First-principles data

1. rhombohedral NaTlAl₂Cl₈ in R3̄, rhombohedral: r2SCAN+rVV10 shear modulus 8.6 GPa, Young's modulus 22.3 GPa, Poisson ratio 0.29, density 3.02 g/cm³, hydrostatic bulk modulus 17.9 GPa, universal anisotropy index 0.14
2. WSeS in P-3m1: r2SCAN+rVV10 gap slope with pressure -24.2 meV/GPa, calculated gap slope with log volume 0.99 eV, calculated least direct gap slope with log volume -1.34 eV, hydrostatic bulk modulus 40.7 GPa
3. NiZn8Ga2 in C2/m: r²SCAN wavelength (dip in reflectance) 580 nm, reflectance (dip in reflectance) 70 %
4. orthorhombic Mn₂Si in Pnma, orthorhombic: r²SCAN field gradient Vzz (Si) 3.18 ×10²¹ V/m², field gradient's asymmetry (Si) 0.02
5. monoclinic SnF₄ in P2₁/c, monoclinic: r2SCAN+rVV10 volume 13.4 Å³ per atom [experimental value: SnF4 (I4/mmm): volume 13.01 Å³/atom (diffraction)]
6. Ca3Cu5Ga6 in Pmmn: r²SCAN electrons per atom (filled shells, Cu 3d) 9.7, band centre from the Fermi level (filled shells, Cu 3d) -3.36 eV, electrons per atom (filled shells, Ga 4s) 1.3, band centre from the Fermi level (filled shells, Ga 4s) -6.42 eV, electrons per atom (filled shells, Ga 4p) 2.7, band centre from the Fermi level (filled shells, Ga 4p) -2.92 eV
7. tetragonal Ca₂PtBi in P4/mmm, tetragonal: r2SCAN+rVV10 electrons per atom (filled shells, Pt 5d) 9.5, band centre from the Fermi level (filled shells, Pt 5d) -2.87 eV, electrons per atom (filled shells, Bi 6s) 1.9, band centre from the Fermi level (filled shells, Bi 6s) -10.99 eV, electrons per atom (filled shells, Bi 6p) 4.1, band centre from the Fermi level (filled shells, Bi 6p) -2.57 eV
8. tetragonal BiNiO₄ in I4₁md, tetragonal: r2SCAN+U gap slope with pressure -22.2 meV/GPa, calculated gap slope with log volume 3.07 eV, calculated least direct gap slope with log volume 3.07 eV, log moment slope with log volume 0.75, hydrostatic bulk modulus 138 GPa